When Fe6Co (R-3m) is calculated with r2SCAN, the atomic volume is 11.5 Å³/atom.

We ran r2SCAN on Lu3Pt2Ga9 (Immm) and found that its atomic volume is 17.7 Å³/atom.

We ran r2SCAN on intermetallic Mn₅Fe₃ (Cmmm) and found that its atomic volume is 12.7 Å³/atom.

We ran r2SCAN on the magnesium palladium silicide MgPd₂Si (Fm3̄m) and found that its atomic volume is 14.3 Å³/atom.

When SrLaFeSnO₆ (Pc) is calculated with r2SCAN+U, the atomic volume is 12.8 Å³/atom.

We ran rev-vdW-DF2 on Rb₂OsO₂F₄ (I4/mmm) and found that its atomic volume is 17.9 Å³/atom.

We ran HSE06 on orthorhombic ZnTa₂O₆ and found that its atomic volume is 11.4 Å³/atom. When it is measured, the volume is 11.32 Å³/atom (diffraction).

When the iron aluminum germanide Fe₈Al₂Ge (C2/m) is calculated with r2SCAN, the atomic volume is 12.3 Å³/atom.

When the calcium magnesium zinc oxide CaMg₁₄ZnO₁₆ (I4/mmm) is calculated with HSE06, the atomic volume is 9.6 Å³/atom.

When the iron gallium boride Fe₆Ga₂B (P6̄2m) is calculated with r2SCAN, the atomic volume is 11.6 Å³/atom.

When the calcium niobium oxide CaNb₂O₆ (Pbcn) is calculated with HSE06, the atomic volume is 12.6 Å³/atom. Measurements on CaNb2O6 (Pbcn) find a volume of 12.41 Å³/atom (diffraction).

We ran r2SCAN on the hafnium niobium carbide HfNbC₂ (I4₁/amd) and found that its atomic volume is 11.8 Å³/atom.

We ran rev-vdW-DF2 on the aluminum sulfide AlS (P6₃/mmc) and found that its atomic volume is 21.8 Å³/atom.

We ran r2SCAN on CdTeO₄ (Pbcn) and found that its atomic volume is 13.2 Å³/atom.

We ran r2SCAN on the zirconium niobium antimonide ZrNbSb (I4/mmm) and found that its atomic volume is 21.2 Å³/atom.

We ran r2SCAN on ReCoB (Pnma) and found that its atomic volume is 9.8 Å³/atom. Experiment gives it a volume of 9.94 Å³/atom (diffraction).

When intermetallic Mg₂Ag₅Cd₅ (C2/m) is calculated with r2SCAN, the atomic volume is 18.8 Å³/atom.

We ran HSE06 on the indium gallium oxide In₃Ga₅O₁₂ (Ia3̄d) and found that its atomic volume is 11.1 Å³/atom.

We ran r2SCAN+U on the yttrium vanadium oxide Y₅V₂O₁₂ (P1̄) and found that its atomic volume is 12.7 Å³/atom.

When YScO₂(O₂) (Cm) is calculated with r2SCAN, the atomic volume is 11.7 Å³/atom.

We ran r2SCAN on the calcium iron niobium oxide Ca₂FeNbO₆ (P2₁/c) and found that its atomic volume is 11.7 Å³/atom.

We ran r2SCAN on Mn₈Si₂B₃ (Pmmn) and found that its atomic volume is 10.8 Å³/atom.

We ran r2SCAN+rVV10 on As2TeS2 (C2/m) and found that its atomic volume is 24.7 Å³/atom.

We ran HSE06 on the magnesium bismuth nitride Mg₂BiN (R3̄m) and found that its atomic volume is 17.5 Å³/atom.

We ran r2SCAN on intermetallic Sc₂ZrCo (Cmcm) and found that its atomic volume is 20.1 Å³/atom.

We ran optB86b-vdW on the silver sulfide AgS (C2/m) and found that its atomic volume is 20.8 Å³/atom.

When the barium magnesium antimonide BaMgSb₂ (I4/mmm) is calculated with r2SCAN+rVV10, the atomic volume is 32.0 Å³/atom.

When intermetallic Fe₁₃Co₃ (P4/mmm) is calculated with r2SCAN, the atomic volume is 11.5 Å³/atom.

We ran r2SCAN+rVV10 on the zinc aluminum sulfide Zn₃Al₂S₆ (R3) and found that its atomic volume is 20.4 Å³/atom.

We ran HSE06 on the tin selenide Sn₅Se₇ (C2/m) and found that its atomic volume is 27.7 Å³/atom.

When Ca₃(BO₃)P (P6₃/mmc) is calculated with r2SCAN, the atomic volume is 16.4 Å³/atom.

We ran r2SCAN on the gadolinium iridium germanide GdIrGe (Pnma) and found that its atomic volume is 19.0 Å³/atom.